crystal & space group & case & method & remark & result & observed \\
\hline
ZrVRu$_{2}$ & P4/mmm & - & PET-OMat-S (machine-learned potential) & - & bulk modulus K 197 GPa & - \\
Lu2GeMoO8 & I-4 & - & PET-MAD-S 1.6 (machine-learned potential) & without LO-TO splitting & maximum zone-center phonon frequency (no LO-TO splitting) 852 1/cm & - \\
C15 NbCr2 & Fd-3m & - & LAK & - & V/N 14 Å³ per atom & volume 14.13 Å³/atom (diffraction) \\
W$_{2}$RuPt$_{3}$Ni$_{2}$ & Fmmm & - & PBEsol & doubtful: the cell and its end members may not have kept one structure & mixing energy relative to WRu$_{2}$Ni and WPt$_{2}$Ni in the P4/mmm structure -34.70 meV per atom & - \\
In$_{2}$Al$_{3}$As$_{3}$P$_{2}$ & Imm2 & at a pressure of 6 GPa & PBEsol & - & lowest zone-center optical phonon frequency (negative if imaginary) 43.70 1/cm & - \\
VPd3 & Pm-3m & +1.5% uniaxial strain along [111] & LAK & not the ground state; doubtful & net spin moment 0.4 μB per atom & - \\
SrAl4S7 & C2/c & -2% uniaxial strain along [010] & r2SCAN & - & V/N 24 Å³ per atom & - \\
Hf$_{2}$SnS$_{4}$Se$_{2}$ & P-3m1 & [0001], [1-100] shear strain component = +5.4% & DD-r²SCANH & - & calculated VBM–CBM gap 1.5 eV & - \\
Pt5Rh & P-62m & - & HSE06 & - & V/N 15 Å³ per atom & - \\
Sc4Ge2Br3Cl & Cm & - & rev-vdW-DF2 & - & enthalpy of formation -1.6 eV atom⁻¹ & - \\
NbVW & P-3m1 & +3.6% shear strain between [0001] and [1-100] & PBEsol & - & lowest zone-center optical phonon frequency (negative if imaginary) 131.7 1/cm & - \\
Y$_{2}$ZrScP$_{2}$ & Immm & (001) plane strained biaxially by -0.8% & PBEsol & - & lowest zone-center optical phonon frequency (negative if imaginary) 123.9 1/cm & - \\